HSEsol gives a sheet of MoSeTe (remark: doubtful: the step to a band edge, which was taken from another method's bands, may not hold here) a calculated direct band gap of 0.554 eV. HSE06 predicts that ilmenite-type MnGeO$_{3}$ (R$\bar{3}$) (under uniaxial strain of -1.2% in the [0001] direction) has a calculated direct band gap of 3.594 eV and a maximum site-projected spin moment of 4.565 μ_B. Measurements on unstrained MnGeO3 (R-3) find an ordered moment of 4.6 μB (for Mn, 4.2 K, time-of-flight neutron powder diffraction). RPBE predicts that tetragonal BaTiO$_{3}$ (biaxial ε$_{∥}$ = -3.6%, (001) plane) has a calculated direct band gap of 2.666 eV. In the lab, unstrained BaTiO3 (tetragonal, P4mm) shows a smallest direct gap of 3.13 eV (single crystal, 298 K, from k^2 extrapolation, optical absorption edge). HSE06@PBE predicts that Ga3PO7 (R3m) (+2% biaxial strain in the (0001) plane) has a calculated direct band gap of 4.629 eV. PBE gives SnC (P3m1) a calculated direct band gap of 0.686 eV. PBE0@PBE predicts that BaCaHf$_{2}$O$_{6}$ (P4/mmm) has a calculated direct band gap of 6.442 eV. GW (G0W0@LDA) gives Cs$_{2}$HgSe (Fm$\bar{3}$m) (in the unit cell of Cs$_{2}$HgTe) a calculated direct band gap of 2.732 eV. HSE06@PBE gives W$_{2}$Mo$_{2}$Se$_{7}$Te (Cm) a calculated direct band gap of 1.583 eV. HSE06@PBE gives Ga$_{3}$Al$_{2}$P$_{2}$As$_{3}$ (Imm2) a calculated direct band gap of 2.019 eV. PBE predicts that PbHgS$_{2}$ (R3m) has a calculated direct band gap of 0.473 eV. HSE06@PBE gives MgSiAs$_{2}$O$_{8}$ (Amm2) (in the unit cell of MgSiP$_{2}$O$_{8}$) a calculated direct band gap of 4.772 eV. HSE06@PBE gives AlB2N3 (Fmm2) a calculated direct band gap of 4.933 eV.